{"formula": "monoclinic ordered Zr0.2Ti0.8N", "sg": "C2/m", "xc": "PET-MAD-S 1.6 (machine-learned potential)", "lowest ω_opt(Γ) (< 0 if imaginary) [1/cm]": 165.3}
{"formula": "trigonal VMoSeTe3", "sg": "P3m1", "case": "P_Te defect (site 1 of 3), substitution level 1/12", "xc": "MACE-MPA-0 (machine-learned potential)", "remark": "doubtful: it includes the strain energy of another functional's geometry", "substitution energy [eV]": 0.33}
{"formula": "trigonal Si3CGe2 (11-20) surface", "sg": "P3m1", "case": "t_film = 7.3 Å", "xc": "DFT (PBEsol)", "average nearest-neighbor distance ⟨dNN⟩ [angstrom]": 2.142, "slab thickness between the outermost nuclei [angstrom]": 6.832, "shortest interatomic distance [angstrom]": 1.823}
{"formula": "argutite (germanium(IV) oxide)", "case": "(100) surface plane, t_film = 11.1 Å", "xc": "DFT (r2SCAN)", "surface energy [J/m^2]": 1.23}
{"formula": "orthorhombic ZrGeTe4", "sg": "Cmc21", "case": "Ge_Zr^{0} defect, 36-atom simulation cell", "lab value": "undoped ZrGeTe4 (Cmc21): band gap = 0.5 eV (photoresponse onset)", "xc": "hybrid DFT (HSE06)", "remark": "doubtful", "calculated widest gap in the density of states around EF [eV]": 0.381}
{"formula": "PbSnSe2", "sg": "R-3m", "case": "(11-20) surface, 6.5 Å film", "xc": "optB88-vdW", "electron work function [eV]": 4.45}
{"formula": "orthorhombic NiCo3Si8", "sg": "Cmmm", "case": "Co_Si^{0} defect (next to 2 Co and 2 Ni), supercell size: 24 atoms, reference: pure elements", "xc": "MACE-MPA-0 (machine-learned potential)", "formation energy [eV]": 0.78}
{"formula": "stannic sulfide", "case": "freestanding sheet", "xc": "revTPSS", "electron affinity (EA) [eV]": 5.22}
{"formula": "SnAuCu", "case": "(001) slab, approximately 13 Å in thickness, {001}-oriented in the parent tetragonal frame, lead in place of the outermost tin", "xc": "DFT (PBE)", "remark": "doubtful", "electron work function [eV]": 4.07}
{"formula": "trigonal Nb3Na2KO9", "sg": "P3m1", "xc": "PBE0@PBE", "calculated bandgap [eV]": 4.92}
{"formula": "monoclinic AlB3N2P2 (010) surface", "sg": "Cm", "case": "t_film = 6.1 Å", "xc": "MACE-MPA-0 (machine-learned potential)", "surface energy [J/m^2]": 0.65}
{"formula": "monoclinic Al4Cu5Ir (010) surface", "sg": "C2/m", "case": "t_film = 6.0 Å", "xc": "DFT (r2SCAN)", "calculated bandgap [eV]": 0.00}
{"formula": "rhombohedral ZnMgGe2O6", "sg": "R3", "xc": "DFT (PBEsol)", "εs": 13.0}
{"formula": "CrNbS2Se2", "sg": "P2/m", "case": "sheet, 2 layers", "xc": "DFT (PBE)", "net magnetization [Bohr magnetons per atom]": 0.44}
{"formula": "AgCrS2", "sg": "R3m", "case": "(11-20) surface, 5.3 Å film", "xc": "DFT (PBE)", "highest spin magnetic moment among all atomic sites [μ_B]": 2.756}
{"formula": "rhombohedral TiZrNO", "sg": "R3m", "case": "v_Zr^{0} defect, supercell size: 28 atoms, reference: pure elements", "xc": "SevenNet-0 (machine-learned potential)", "formation energy [eV]": 0.48}